DFT results

[PBE+D3(BJ)] BiSb3Te6 (Cm): V/N = 32.0 A^3/atom
[PBE+D3] SiGe3As4O2 (#1): V/N = 21.2 A^3/atom
[PET-MAD-S 1.6 (machine-learned potential)] Ge3Si3N8 (#5): V/N = 10.3 A^3/atom
[revPBE] NiH (Fm-3m): V/N = 6.6 A^3/atom
[PBE+D3] CuAu-ordered InGaP2 (#115): V/N = 23.5 A^3/atom
[PBE+D3] Sb4Se3SI4 (#6): V/N = 33.1 A^3/atom
[MACE-MPA-0+D3(BJ) (machine-learned potential)] CdZn4Se5 (#119): V/N = 23.9 A^3/atom
[PBEsol] L10 NiFe: V/N = 10.7 A^3/atom; vs experiment: volume = 11.49 Å³/atom (diffraction)
[PBEsol] Sc2GaAlO6 (#146): V/N = 10.2 A^3/atom
[GFN1-xTB (tight binding)] CuAu-ordered Ga2PAs (P-4m2): V/N = 23.2 A^3/atom
[r²SCAN+D3(BJ)] Bi2Sb4Te9 (#8): V/N = 33.5 A^3/atom
[PBEsol] K2TaNbO6 (Fm-3m): V/N = 12.6 A^3/atom
[SevenNet-l3i5 (machine-learned potential)] TiMo2Co2Si3 (#63): V/N = 13.3 A^3/atom
[PET-MAD-S 1.6 (machine-learned potential)] AuCuSn2 (#164): V/N = 20.7 A^3/atom
[GFN1-xTB (tight binding)] InGaN2 (#115): V/N = 14.8 A^3/atom
[PBEsol] RuSn2 (I4/mcm): V/N = 19.2 A^3/atom; vs experiment: volume = 19.37 Å³/atom (diffraction)
[PBEsol] rutile tungsten dioxide (#136): V/N = 11.0 A^3/atom; vs experiment: WO2 (P21/c): volume = 11.09 Å³/atom (diffraction)
[PBEsol] W2MoGe2Si4 (C2/m): V/N = 13.9 A^3/atom
[PET-OMat-S (machine-learned potential)] CeAlSi (I41md): V/N = 21.4 A^3/atom
[MACE-MPA-0+D3(BJ) (machine-learned potential)] 4H-CdI2 (P63mc): V/N = 35.2 A^3/atom; vs experiment: CdI2 (P3m1): volume = 35.47 Å³/atom (diffraction)
[r2SCAN] LaNiBN (P4/nmm): V/N = 13.0 A^3/atom; vs experiment: volume = 13.29 Å³/atom (diffraction)
[MACE-MPA-0 (machine-learned potential)] Ca3GeO (#74): V/N = 21.7 A^3/atom; vs experiment: Ca3GeO (Pm-3m): volume = 21.14 Å³/atom (diffraction)
[PBE] NaLiSbNbO6 (#146): V/N = 11.5 A^3/atom
[PBE] Cs2AgF4 (#139): V/N = 21.8 A^3/atom; vs experiment: volume = 21.27 Å³/atom (diffraction)